With a learned potential, harmonic, on a structure that the potential relaxed and DFT didn't, we obtain for Ba₃Mo₂O₉ in R-3c a lowest Γ-point optical phonon frequency from a machine-learned potential (negative if imaginary) of 70 cm⁻¹, a ML-potential frequency of the top Gamma-point phonon excluding the LO shift of 850 cm⁻¹, a lowest phonon frequency at cell-doubling wavevectors from a machine-learning potential (negative if imaginary) of 43 cm⁻¹, a frequency of the most unstable phonon mode with a machine-learned interatomic potential (negative, or 0 if all modes are stable) of 0 cm⁻¹, a phonon ω_max (MLIP) of 854 cm⁻¹ and an average phonon frequency from a machine-learning interatomic potential of 329 cm⁻¹.
Calculations on Li₃Ta₆W₂Ir₈Al₅Sn₃ in R3m with r²SCAN yield a density of 12.78 g/cm³, a formation energy ΔE_cp relative to the most competing phases of 86 meV atom⁻¹ and a cohesive energy per atom of 6.28 eV per atom.
With r²SCAN, we obtain for the Pd₂AlGe (010) surface in P2₁ a surface energy of 1.0 J/m^2.
Calculations on W5Re2O22 in P-1 with r2SCAN+U+rVV10 yield a bulk modulus K of 41 GPa.
Calculations on CsCuHgSnS₄ in C2 with r2SCAN+rVV10 yield a volume per atom of 28 Å³ per atom.
Calculations on CrO(PO₄) in P4/n with r²SCAN yield a volume per atom of 12 Å³ per atom.
With r2SCAN+D4, we obtain for Lu₂Se₃ in R-3m a density of 7.21 g/cm³ and a formation energy ΔE_cp relative to the most competing phases of 83 meV atom⁻¹.
With HSE, we obtain for ordered Mg₀.₂₅Zn₀.₇₅S in P-43m a computed lowest direct bandgap of 3.62 eV. Experiment gives Mg0.25Zn0.75S (alloy, P63mc) a band gap of 3.95 eV (film, 300 K, optical transmission).
With r²SCAN, we obtain for Ca₃Al₂Si₃O₁₂ in Ia-3d a net spin moment of 0.0 Bohr magnetons per atom.
With r²SCAN, we obtain for TaNiGa in Imma a ΔH_f of -0.4 eV per atom.
With r²SCAN, we obtain for Mg₁₃Cd₄In₂Te₁₈ in Pmm2 a density of 4.32 g/cm³, a formation energy ΔE_cp relative to the most competing phases of 55 meV atom⁻¹ and a cohesive energy per atom of 2.79 eV per atom.
With r²SCAN, we obtain for the WRu₂Ir (041) surface in Cmcm a WF of 4.9 eV.
Calculations on Bi2SeS3 in Cmc21 with HSE yield a computed lowest direct bandgap of 1.62 eV.
Calculations on NiIrSb in P6₃/mmc with r²SCAN yield a density of 13.85 g/cm³, a formation energy ΔE_cp relative to the most competing phases of 331 meV atom⁻¹, a cohesive energy per atom of 4.64 eV per atom and a Fermi-level density of states of 0.74 per eV per atom.
Calculations on ordered In₀.₅Al₀.₅P in Pmn2₁ with r²SCAN yield a density of 3.68 g/cm³, a formation energy ΔE_cp relative to the most competing phases of 21 meV atom⁻¹ and a cohesive energy per atom of 3.73 eV per atom.
Calculations on GdCuO₃ in R-3c with HSE yield a net spin moment of 0.0 Bohr magnetons per atom.
Calculations on LiBiO₃ in R-3 with r²SCAN yield a net spin moment of 0.0 Bohr magnetons per atom.
Calculations on the CsLa₃Al₂Si₂Te₂ (0001) surface in R-3m with r2SCAN+rVV10 yield a surface energy of 0.5 J/m^2.
With r²SCAN, we obtain for Pt₈PSe₇ in R3m a net spin moment of 0.0 Bohr magnetons per atom.
With r²SCAN, we obtain for Nb7C6Sb2 in P-3m1 a net spin moment of 0.0 Bohr magnetons per atom.
Calculations on the Na₁₀LiAl₁₁O₂₂ (061) surface in Cm with r²SCAN (remark: may be polar) yield a surface energy of 1.4 J/m^2.
Calculations on the VMnP (013) surface in Pnma with r²SCAN yield a WF of 4.1 eV.
Calculations on Mn₂ZnN in Cmcm with r²SCAN yield a bulk modulus K of 105 GPa.
With r2SCAN+rVV10, we obtain for the (221) surface of SnGe7 in P-43m a surface energy of 1.2 J/m^2.